DFT results

cubic KCdI3 in Pm-3m, #221 (at 2 GPa) was studied in r2SCAN, where its volume per atom equals 38.9 Å³/atom.
Within optB88-vdW, monoclinic Bi3Sb in Cm, #8 (+2.25% uniaxial strain along [100], other dimensions held) is found to have a computed VBM–CBM gap of 0.00 eV.
rhombohedral tungsten disulfide was studied in LDA, where its volume per atom equals 17.0 Å³/atom. Experimentally, WS2 (R3m) has a volume of 17.74 Å³/atom (diffraction).
rhombohedral Ti2Si3C5 in R3m, #160 (+2.4% biaxial strain in the (0001) plane) was studied in rSCAN (remark: doubtful), where its electron effective mass m* equals 0.78 mₑ.